Computed values

Task: estimate the DFT-r2SCAN result for the (211) face of half-Heusler LiMgSb (F-43m).
Answer: surface energy γ 0.71 J/m2

Task: estimate the DFT-r2SCAN result for ZnIn2GeN4 (Pc).
Answer: formation energy -0.20 eV atom⁻¹

Q: What does DFT-r2SCAN give for the (210) face of In1 Mg1 Pt1 (Pnma)?
A: The surface energy γ is 0.92 J/m2.

Task: estimate the DFT-r2SCAN result for the (211) face of Nb1 Zn1 (Fd-3m).
Answer: surface energy γ 1.88 J/m2

Task: estimate the r2SCAN+rVV10 result for the (021) face of F56 I8 Xe7 Zn1 (C2/m).
Answer: surface energy γ 0.19 J/m2

Q: What does r2SCANh give for Be7 Cd16 O24 Sn1 (Pm) (spin-unpolarized)?
A: The ρ is 6.53 g/cc.

Q: What does r2SCAN+rVV10 give for η-Hf3N2 (R-3m)?
A: The ρ is 13.60 g/cc, the energy above the lowest-energy combination of other phases is -28 meV atom⁻¹, the E_coh per atom is 7.61 eV atom⁻¹ and the density of states at the Fermi level is 0.25 per eV per atom.

Task: estimate the r2SCAN+rVV10 result for Ga2TeSe2 (I41md).
Answer: hydrogenic donor ionization energy ED 70.5 meV, donor Bohr radius 11.6 Å and total (electronic + ionic) dielectric constant ε0 for screening of a point charge 8.9

Task: estimate the DFT-r2SCAN result for P27 Y1 Zr26 (Fm-3m).
Answer: ρ 5.43 g/cc, energy above the lowest-energy combination of other phases 45 meV atom⁻¹, E_coh per atom 6.03 eV atom⁻¹ and density of states at the Fermi level 0.43 per eV per atom

Task: estimate the r2SCAN+rVV10 result for Hf2 Sc1 Sn1 (Cmcm).
Answer: volume per atom 21.6 A^3/atom

Task: estimate the r2SCAN+rVV10 result for S4 Sc4 Se1 (C2/m).
Answer: total magnetic moment per atom 0.00 Bohr magnetons per atom

Q: What does B3LYP give for ordered Mg0.0625Zn0.9375O (Cm)?
A: The theoretical band gap is 2.94 eV.

Task: estimate the DFT-HSE06 result for columbite titanium dioxide.
Answer: theoretical band gap 4.24 eV
Experimentally, TiO2 (Pbcn) has a band gap of 3.18 eV (powder, nanostructure, valence-loss EELS and UV-VIS diffuse reflectance).

Task: estimate the DFT-PBEsol result for ordered TiGe0.5Si1.5 (Pmmn).
Answer: shear elastic modulus 106 GPa and tensile modulus 252 GPa

Q: What does r2SCAN+rVV10 give for spinel magnesium thiochromite?
A: The formation energy is -1.25 eV atom⁻¹.

Q: What does HSEsol give for In31 S16 Se32 Y1 (Cm)?
A: The theoretical band gap with SOC is 2.26 eV, the ρ is 4.19 g/cc and the energy above the lowest-energy combination of other phases is 72 meV atom⁻¹.